r²SCAN predicts that rhombohedral BiHfMg2O6 (R3) has a ΔH_f of -2.6 eV atom⁻¹. SevenNet-0 (machine-learned potential) gives Cd5S4Te (I-4) a ΔH_f of -0.6 eV atom⁻¹. GGA-PBEsol gives rhombohedral Ni3Nb (R-3m) a ΔH_f of -0.3 eV atom⁻¹. As measured, Ni3Nb (Pmmn) has a formation enthalpy of -130 kJ/mol (give or take 0.049, by calorimetry). MACE-MPA-0 (machine-learned potential) predicts that orthorhombic InPtSr (Pnma) has a ΔH_f of -0.8 eV atom⁻¹. BEEF-vdW predicts that orthorhombic IrLu5LaSe2 (Amm2) (remark: doubtful: it includes the strain energy of another functional's geometry) has a ΔH_f of -0.8 eV atom⁻¹. r2SCAN+D3(BJ) gives VW3Se8 (Imm2) a ΔH_f of -0.6 eV atom⁻¹. LDA gives monoclinic WSnS2Se2 (C2/m) (remark: doubtful: it includes the strain energy of another functional's geometry) a ΔH_f of -0.4 eV atom⁻¹. WC predicts that monoclinic SnBa2O2S2 (P21/m) (remark: doubtful: it includes the strain energy of another functional's geometry) has a ΔH_f of -1.9 eV atom⁻¹. revTPSS predicts that trigonal sodium titanium disulfide (P-3m1) has a ΔH_f of -1.4 eV atom⁻¹. PET-OMat-S (machine-learned potential) predicts that cubic Cu6LuSe8 (Fm-3m) has a ΔH_f of -0.3 eV atom⁻¹. SCAN predicts that hexagonal CdKCO3Cl (P-6m2) has a ΔH_f of -1.7 eV atom⁻¹. OFR2 predicts that Hf6NO (P-3) (remark: doubtful: it includes the strain energy of another functional's geometry) has a ΔH_f of -1.3 eV atom⁻¹. r²SCAN predicts that rhombohedral ordered In2Se0.5S0.5 (R-3m) has a ΔH_f of -0.4 eV atom⁻¹. MACE-MPA-0 (machine-learned potential) gives tetragonal Pd4Ru3Fe8Mn (P4mm) a ΔH_f of 0.1 eV atom⁻¹. r²SCAN gives orthorhombic V2Hf2SiGe (Cmcm) a ΔH_f of -0.7 eV atom⁻¹. r²SCAN gives monoclinic Ga2In2N3As (Pm) a ΔH_f of 0.0 eV atom⁻¹.